DFT results

InCl, sheet by GGA-PBE -> calculated band gap 2.76 eV
(0001) WMo2 surface (space group P-3m1), 8.2 Å slab by GGA-PBEsol -> surface energy 3.49 J/m2
ZrTiSi4 (space group Amm2), (010) surface, 3.6 Å film by DFT-LDA -> mean distance to the nearest neighbour 2.422 Å, distance between the film's outermost nuclei 2.836 Å, shortest distance between two atoms 2.347 Å
(100) Ga4AlPAs4 surface (space group Imm2), 8.0 Å slab by PBEsol+D3 (remark: doubtful: the k-points may have missed a band edge, or a crossing of bands) -> electron affinity 3.98 eV
3R graphite (C), free-standing 2D crystal, layer count 1 by rev-vdW-DF2 (remark: doubtful) -> work function 4.40 eV [expt.: C (P63/mmc): work function 4.8 eV (film, 7 layers, Kelvin probe force microscopy in ultra-high vacuum)]
(100) NaAu2CdGe2 surface (space group Imm2), 4.3 Å slab by GGA-PBE (remark: doubtful) -> density of states within about 0.2 eV of the Fermi level 0.341 states/eV per atom
W2Mo (space group Fmmm), (010) surface, 9.0 Å film by PET-OMat-S (machine-learned potential) -> surface energy 3.06 J/m2
TiRu2Al (space group P4/mmm), (110) surface, 6.4 Å film by GGA-PBE -> work function 4.68 eV
D019 MgCd3 (space group P63/mmc), (0001) surface, 7.6 Å film by PET-OMat-S (machine-learned potential) -> surface energy 0.36 J/m2
ordered Zr0.5Ti0.5N (space group R-3m), W_Zr, 25% W doping by GGA-PBEsol -> lattice constant a 3.078 Å, lattice constant c 30.19 Å, mean distance from the doped site to its 6 nearest neighbours 2.158 Å, change in volume per atom -2.356 %
(001) rock salt MgO surface, 10.4 Å slab by rigid-ion Morse (force field) -> surface energy 1.11 J/m2 [expt.: surface energy 1.2 J/m² (rock-salt, (001) face)]
(110) CsCl-type CsBr surface (space group Pm-3m), 15.0 Å slab by HSE06@PBE -> ionization potential 6.05 eV [expt.: CsBr (Pm-3m): ionisation energy 7.29 eV (photoelectric threshold)]
PbSnTe2 (space group P4/mmm), (110) surface, 6.4 Å film by LAK -> calculated band gap 0.92 eV
(11-20) ordered Ta0.5Nb0.5C surface (space group R-3m), 6.3 Å slab by r²SCAN -> work function 4.04 eV
FeAsS (space group P21/c), (001) surface, 8.0 Å film by PET-OMat-S (machine-learned potential) -> surface energy 0.97 J/m2
Sn6Ge3Si5 (space group Cm), Sb_Sn (site 2 of 6), 16.7% Sb doping by GGA-PBEsol -> density of states within about 0.4 eV of the Fermi level 0.241 states/eV per atom
HfZr2TiN4 (space group P2/m) by r²SCAN -> lattice constant a 5.488 Å, lattice constant b 3.181 Å, lattice constant c 5.514 Å, β of the conventional cell 109.5 °
KInTe2 (space group I4/mcm) by PBE+D3(BJ) -> highest zone-centre vibration of the computed cell 184.9 cm⁻¹
In4P2AsSb (space group R3m), Al substituting for In (next to 3 P and 1 Sb), 1 in 16 by r2SCAN+D3(BJ) (remark: doubtful: it includes the strain energy of another functional's geometry) -> substitution energy -0.17 eV
Hf2Zr3TaN6 (space group P3m1) by LAK -> density of states within about 0.4 eV of the Fermi level 0.271 states/eV per atom
Ti3Ag (space group Pm-3m), (111) surface, 9.3 Å film by DFT-LDA -> density of states at the Fermi level 1.927 states/eV per atom
PbSi3C3Sn (space group R3m), free-standing 2D crystal, 2 monolayers by optB88-vdW (remark: doubtful) -> work function 4.69 eV
LiIr3 (space group Imm2) by GGA-PBEsol -> density of states within about 0.2 eV of the Fermi level 0.713 states/eV per atom, mean Fermi velocity 4.342 10⁵ m/s
TiReSi (space group P31m), Ag_Re, on 1 of 9 sublattice sites by GGA-PBEsol -> lattice constant a 6.758 Å, lattice constant c 3.229 Å, mean distance from the doped site to its 4 nearest neighbours 2.489 Å, change in volume per atom 0.933 %
TaMoS3Te (space group P3m1), Br_S (site 3 of 3), on 1 of 12 sublattice sites by r2SCAN+D3(BJ) -> lattice constant a 3.338 Å, lattice constant c 12.86 Å, mean distance from the doped site to its 3 nearest neighbours 2.702 Å, change in volume per atom 1.957 %
(100) tetragonal HfO2 surface, 5.4 Å slab by GGA-PBEsol (remark: doubtful: it includes the strain energy of another functional's geometry) -> surface energy 1.92 J/m2
WAl5 (space group P6322), neutral V_W, supercell of 36 atoms by DFT-LDA -> density of states within about 0.4 eV of the Fermi level 0.271 states/eV per atom
RhSi (space group P21/c), (010) surface, 9.2 Å film by GGA-PBE -> calculated band gap 0.00 eV
CuPt-ordered In2AsSb (space group R3m), (11-20) surface, 11.1 Å film by GGA-PBEsol -> surface energy 0.45 J/m2
CuPt-ordered InP0.5As0.5 (space group R3m) by PBE+D3(BJ) (remark: doubtful: it includes the strain energy of another functional's geometry) -> formation energy -0.18 eV/atom
(001) Ta2MoSi6 surface (space group C222), 13.1 Å slab by GGA-PBE (remark: doubtful: it includes the strain energy of another functional's geometry) -> surface energy 2.29 J/m2
(11-20) MgHgSeTe surface (space group R3m), 8.9 Å slab by GGA-PBE -> electron affinity 3.97 eV